Cr$_6$AlP (space group Pm$\bar{3}$), bismuth atom occupying a phosphorus lattice site ($\mathrm{Bi_{P}}$), 1 in 4
functional: PBEsol+DMFT
largest persistent d-electron local moment in the paramagnet: 0.241 μ_B
largest unscreened (instantaneous) d-shell local moment: 2.020 μ_B

CoCu$_2$Al, (11$\bar{2}$0) surface slab, about 8 Å thick, with Sn for the outermost Al
functional: HSE06
net spin moment: 0.43 μ_B/atom

Sr3PdSn3Bi2 (space group P-62m), (10-10) surface, 14.1 Å film
functional: r2SCAN
electronic density of states near the Fermi level (within about 0.2 eV): 0.280 states/eV per atom

Ta2ReS5Se (space group Cm)
functional: rVV10
electronic density of states near the Fermi level (within about 0.4 eV): 0.430 states/eV per atom

HfSnO4 (space group Pnc2)
functional: HSE06
mixing enthalpy with respect to Pbcn SnO$_2$ and Pbcn HfO$_2$: 14.99 meV per atom

Si13C (space group Imm2)
functional: LDA
remark: doubtful: it includes the strain energy of another functional's geometry
ΔE$_f$: 0.09 eV per atom

SrSnO$_3$ (space group Imma)
functional: r2SCAN
a-axis lattice constant: 5.727 Å
lattice parameter b: 8.065 Å
lattice constant c: 5.774 Å

Cu$_2$ZnSnS$_4$ (space group I$\bar{4}$), hafnium atom occupying a copper lattice site ($\mathrm{Hf_{Cu}}$) (site 1 of 2), 1 in 8
functional: PBEsol
ΔE$_{sub}$: -0.03 eV

V$_4$Fe$_4$Ir$_5$ (space group I4/m), (100) face, 9.4 Å film
functional: r2SCAN
remark: doubtful
surface formation energy: 2.14 J/m^2

Ca2CdAs2 (space group Cmc21), (100) surface, 8.6 Å film
functional: PBEsol
surface formation energy: 1.00 J/m^2

Sc$_3$CoIn$_2$ (space group P4/mmm), neutral cobalt vacancy ($\mathrm{V_{Co}}$), 24-atom cell
functional: HSE06
remark: doubtful
net spin magnetization integrated over the cell: 0.373 μ_B

Nb$_2$MoAlC$_2$ (space group P3m1), neutral aluminum vacancy ($\mathrm{V_{Al}}$) (next to 6 Al, 3 Mo and 3 Nb), 48-atom cell, from the pure elements
functional: r2SCAN
remark: doubtful
formation energy E$_f$: 2.18 eV

La$_4$Sn$_2$O (space group I4/mmm), (100) face, 7.2 Å film
functional: r2SCAN
work function: 2.91 eV

SrPd$_2$Bi$_2$ (space group P$\bar{1}$)
functional: r²SCAN-L
electronic density of states near the Fermi level (within about 0.4 eV): 0.474 states/eV per atom

Cd$_3$Hg$_2$Zn$_3$S$_8$ (space group P3m1)
functional: DD-RSH-CAM+SOC
theoretical width of the largest electronic gap close to E$_F$: 1.990 eV
theoretical HOMO-LUMO gap: 1.990 eV

Y2SbO2 (space group Fmmm)
functional: optB88-vdW
electronic density of states near the Fermi level (within about 0.4 eV): 0.155 states/eV per atom

Y2CuS2Te2O14 (space group P-1)
functional: SevenNet-l3i5 (machine-learned potential)
volume per atom: 13.8 Å³ per atom
expt.: volume = 13.27 Å³/atom (298 K, diffraction)

GaAl$_5$As$_4$Sb$_2$ (space group P2), neutral arsenic vacancy ($\mathrm{V_{As}}$) (site 1 of 3), 24-atom cell, from the pure elements
functional: r²SCAN+D4
formation energy E$_f$: 4.13 eV

Sc$_5$BiSe$_4$ (space group Immm), (010) face, 8.3 Å film
functional: BEEF-vdW
electronic density of states near the Fermi level (within about 0.2 eV): 0.586 states/eV per atom

Mn3Ga2Al2 (space group C2/m), (100) surface, 8.1 Å film
functional: LDA
remark: doubtful: it includes the strain energy of another functional's geometry
surface formation energy: 1.91 J/m^2

ZrFe6P4 (space group P-6m2)
functional: LDA
electronic density of states near the Fermi level (within about 0.4 eV): 0.768 states/eV per atom

zircon-type ScVO$_4$ (space group I4$_1$/amd), gold atom occupying a scandium lattice site ($\mathrm{Au_{Sc}}$), 1 in 6
functional: r2SCAN
ΔE$_{sub}$: 11.76 eV

Ba$_2$AgAuAs$_2$ (space group P$\bar{6}$m2), (11$\bar{2}$0) face, 4.5 Å film
functional: r2SCAN
surface formation energy: 0.70 J/m^2

Y$_2$ZrRh$_3$ (space group P$\bar{3}$m1), strontium atom occupying an yttrium lattice site ($\mathrm{Sr_{Y}}$), 1 in 12
functional: PET-OMAD-S (machine-learned potential)
ΔE$_{sub}$: 1.53 eV